| Compound | Symmetry | System | measured | Theory | Remark | Highest phonon wavenumber at q = 0 (without LO–TO splitting) [cm-1] |
|---|---|---|---|---|---|---|
| cubic Li<sub>3</sub>Bi | - | ε = -2.25% along [111], all other strain components zero | - | PBEsol | without LO-TO splitting | 351 |
| InAlN<sub>2</sub> | P3m1 | - | - | MACE-MPA-0 (machine-learned potential) | without LO-TO splitting | 706 |
| CuPt-ordered InAlP2 | R3m | - | - | PBEsol | without LO-TO splitting | 418 |
| CaF2 | Fm-3m | +2% biaxial strain in the (001) plane | unstrained CaF2 (fluorite, Fm-3m): highest zone-centre phonon 323 cm⁻¹ (single crystal, 300 K, Raman spectroscopy) | PBE | without LO-TO splitting | 311 |
| NiAs-type PtBi | - | - | - | PBE | without LO-TO splitting | 160 |
| wurtzite InN | P63mc | - | InN (F-43m): highest zone-centre phonon 457 cm⁻¹ (film, Raman scattering) | PBEsol | without LO-TO splitting | 547 |
| CoPtGeSi | Pmn2<sub>1</sub> | - | - | MACE-MPA-0 (machine-learned potential) | without LO-TO splitting | 413 |
| YGaN2 | R-3m | - | - | rev-vdW-DF2 | without LO-TO splitting | 573 |
| Cu<sub>3</sub>Sb<sub>2</sub>P<sub>4</sub> | P-43m | - | - | MACE-MPA-0 (machine-learned potential) | without LO-TO splitting | 329 |
| Mg<sub>2</sub>CuZnO<sub>4</sub> | P4mm | - | - | MACE-MPA-0 (machine-learned potential) | without LO-TO splitting | 506 |
| YNiBi | F-43m | at the lattice parameters of YPtBi | - | BLYP | without LO-TO splitting | 116 |
| LiNaClBr | R3m | - | - | PBE | without LO-TO splitting | 287 |
| Sr2SnZrO6 | I4/m | on the lattice of Sr2SnTiO6 | - | PBEsol | without LO-TO splitting | 866 |
| CoPd3Si4 | P4mm | - | - | SevenNet-l3i5 (machine-learned potential) | without LO-TO splitting | 403 |
| MnNi<sub>2</sub>Si | Fm-3m | - | - | SevenNet-l3i5 (machine-learned potential) | without LO-TO splitting | 234 |
| In<sub>3</sub>P<sub>2</sub>Sb | I-4m2 | at 1.5 GPa | In3P2Sb (alloy, F-43m): highest zone-centre phonon 295 cm⁻¹ (film, room-temperature Raman scattering) | SevenNet-l3i5 (machine-learned potential) | without LO-TO splitting | 324 |
| cubic BP | - | ε = -3% along [110], all other strain components zero | unstrained BP (zinc blende, F-43m): highest zone-centre phonon 794 cm⁻¹ (300 K, Raman scattering) | CHGNet 0.3.0 (machine-learned potential) | without LO-TO splitting | 599 |
| TiMoS<sub>4</sub> | P-6m2 | - | - | GFN1-xTB (tight binding) | doubtful: it relaxed to a cell whose proportions differ from the given one's by over 8%; without LO-TO splitting | 396 |
| AgAlSSe | R3m | +1.5% biaxial strain in the (0001) plane | - | r2SCAN+D3(BJ) | without LO-TO splitting | 540 |
| Zn2STe | R3m | +2.25% uniaxial strain along [0001] | - | MACE-MPA-0 (machine-learned potential) | without LO-TO splitting | 247 |
| NbMnCoAl | F-43m | -0.5% biaxial strain in the (001) plane | - | PBEsol | without LO-TO splitting | 343 |
| La<sub>2</sub>ScTaO<sub>7</sub> | Cmmm | - | - | MACE-MPA-0 (machine-learned potential) | without LO-TO splitting | 716 |
| Li<sub>2</sub>NbSe<sub>2</sub> | P-4m2 | at the lattice parameters of Li<sub>2</sub>CrSe<sub>2</sub> | - | WC | without LO-TO splitting | 403 |
| LaBiRu<sub>2</sub>O<sub>6</sub> | R32 | - | - | MACE-MPA-0 (machine-learned potential) | without LO-TO splitting | 482 |